DFT results

[r²SCAN] Ti2VNbO8 (#21): volume per atom = 12 A^3/atom
[r²SCAN] TiCoSn (P-62m): volume per atom = 16 A^3/atom [measured: TiCoSn (F-43m): volume = 18.08 Å³/atom (diffraction)]
[PET-OMat-S (machine-learned potential)] ZnAg2Br2I2 (#1): volume per atom = 35 A^3/atom
[GGA-PBEsol] Al2Ga2InP5 (#20) (remark: doubtful: it relaxed to a cell whose proportions differ from the given one's by over 8%): volume per atom = 21 A^3/atom
[r²SCAN] Ru3TiBa4O12 (#166), at p = 2.5 GPa: volume per atom = 13 A^3/atom
[r2SCAN+D3(BJ)] C32H22Br2O2 (#2): volume per atom = 10 A^3/atom [measured: volume = 10.48 Å³/atom (153 K, diffraction)]
[PET-OMat-S (machine-learned potential)] AgKCl3 (#167), +1.6% isotropic strain within the (0001) plane: volume per atom = 27 A^3/atom
[PET-MAD-S 1.6+D3(BJ) (machine-learned potential)] SnAg2MgTe4 (#42): volume per atom = 33 A^3/atom
[r²SCAN] Zn4MgS3Se2 (#160): volume per atom = 21 A^3/atom
[r²SCAN] Ni2PdPtMn2 (#123): volume per atom = 13 A^3/atom
[r²SCAN] In2Si2O7 (Fd-3m), +1% biaxial strain in the (001) plane: volume per atom = 10 A^3/atom [measured: unstrained In2Si2O7 (C2/m): volume = 11.89 Å³/atom (300 K, diffraction)]
[HSE] ordered InP0.4As0.6 (#119): volume per atom = 27 A^3/atom
[r²SCAN] V2TaN3 (#155): volume per atom = 9 A^3/atom
[HSE] Al5InAg (#123): volume per atom = 19 A^3/atom
[HSE] Ag3K2CsC6 (#12): volume per atom = 27 A^3/atom
[r²SCAN] ordered Sn0.6Ge0.1Si0.3 (#160), +1.5% isotropic strain within the (0001) plane: volume per atom = 30 A^3/atom